DFT results

compound	space group	system	theory	remark	result	observed
rhombohedral As1 B2 Sb1	No. 160	neutral As vacancy (V_As), 28-site supercell, all Δμ = 0 relative to the elemental phases	revPBE+D3(BJ)	doubtful: it includes the strain energy of another functional's geometry	defect formation energy 5.97 eV	-
rhombohedral O6 Te1 Y2(101̄1) surface	No. 148	slab thickness = 9.8 Å	PBEsol	-	E_vac − E_VBM 6.01 eV	-
tetragonal Co2 Fe3 Ni1	No. 123	-	MACE-MPA-0 (machine-learned potential)	-	average volume per atom 11.7 Å³ per atom	-
rhombohedral Bi1 Hf1 Sb1 Sr1	No. 160	-	PET-MAD-S 1.6 (machine-learned potential)	-	average volume per atom 31.0 Å³ per atom	-
tetragonal chalcocite (cuprous sulfide)	-	(001) face, slab thickness = 10.4 Å	PBEsol	-	calculated smallest valence-to-conduction band gap at the same k-point 1.113 eV	Cu2S (γ): smallest direct gap = 1.83 eV (film, 300 K, transmission and reflection)
monoclinic Nb1 Te4 W1	No. 8	-	vdW-DF-C09	doubtful: it includes the strain energy of another functional's geometry	ΔH_f -0.18 eV atom⁻¹	-
tetragonal ordered ZrGe₀.₅Si₀.₅O₄	No. 82	neutral O vacancy (V_O) (next to 1 Si), 24 atoms/cell	PBEsol	-	maximum host-atom displacement 0.215 Å	-
monoclinic Br4 In1 Rb1(010) surface	No. 14	slab thickness = 7.2 Å	PET-MAD-S 1.6+D3(BJ) (machine-learned potential)	-	E_surf 0.10 J/m^2	-
α-lead monoxide	-	ultrathin sheet, layer count 3	r2SCAN+rVV10	-	E_vac − E_VBM 4.37 eV	-
monoclinic Al4 Ge1 O8(001) surface	No. 12	slab thickness = 15.1 Å	PBEsol	-	mean nearest-neighbour distance 1.797 Å; distance between the top and bottom atomic planes of the slab 14.40 Å; separation of the closest pair of atoms 1.725 Å	-
demicheleite-(Br) (BiSBr)	Pnma	-	revTPSS	-	calculated largest energy gap near the Fermi level 1.969 eV; calculated energy separation between the highest filled and lowest empty states 1.969 eV	optical gap = 1.96 eV (optical absorption)
MgZn4S5	Imm2	-	r2SCAN	-	density 3.674 g/cm3; mean nearest-neighbour distance 2.345 Å; cell parameter a 3.845 Å; lattice parameter b 19.27 Å; c 5.444 Å; average distance between S and its 4 nearest neighbours 2.358 Å	-
tetragonal Ag1 Li1	No. 141	-	PBE	-	average volume per atom 16.9 Å³ per atom	Ag1 Li1 (Pm-3m): volume = 15.90 Å³/atom (diffraction)
tetragonal Mg3 Mn1 Te4	No. 115	neutral Mn vacancy (V_Mn), 32 atoms/cell	PBE	-	calculated largest energy gap near the Fermi level 1.084 eV; calculated energy separation between the highest filled and lowest empty states 0.000 eV	-
hexagonal C2 Si1 Zr1	No. 186	-	HSE06@PBE	-	calculated bandgap 1.60 eV	-
rhombohedral ordered In₀.₅Ga₀.₅AlO₃	No. 146	neutral H interstitial defect (Hᵢ), 40 atoms/cell	PBE	-	maximum host-atom displacement 0.298 Å	-
In8PN3As4	R3m	-	r2SCAN	-	electronic DOS in a window of about ±0.4 eV centered on the Fermi energy 0.149 states/eV per atom	-
Fe3Si	Fm-3m	-	PBE	-	electronic DOS in a window of about ±0.4 eV centered on the Fermi energy 0.808 states/eV per atom; spin polarization P close to the Fermi level 31.51 %; highest spin moment of any atom 2.424 μ_B	ordered moment = 2.2 μB (for Fe)
monoclinic magnesium metatitanate (MgTiO₃)	No. 12	(001) face, slab thickness = 5.9 Å	PBE	-	calculated smallest valence-to-conduction band gap at the same k-point 3.523 eV	bulk MgTiO3 (R-3): band gap = 3.7 eV (298 K)
monoclinic Mo2 Ta1 W1	No. 10	-	EAM (force field)	-	Hill-averaged shear modulus G_H 115.1 GPa; Young's modulus E in the Hill approximation 301.1 GPa; Poisson's ratio ν_H in the Hill approximation 0.308	-
CdO	F-43m	(110) surface, 9.1 Å film	RPBE+D3	doubtful: it includes the strain energy of another functional's geometry	E_surf 0.91 J/m^2	CdO (Fm-3m): mean surface energy = 0.5 J/m² (rough surface enthalpy from heat of dissolution of powder, heat of solution calorimetry)
tetragonal ordered Ba₀.₇₅Sr₀.₂₅FI	No. 107	-	PBE	doubtful	average volume per atom 31.5 Å³ per atom	-
monoclinic ordered MoS₀.₅Se₁.₅	No. 11	-	SevenNet-l3i5+D3(BJ) (machine-learned potential)	-	average volume per atom 19.4 Å³ per atom	-
AlBAsSb	R3m	(11-20) surface, 7.8 Å film	PBE	-	calculated smallest valence-to-conduction band gap at the same k-point 0.441 eV	-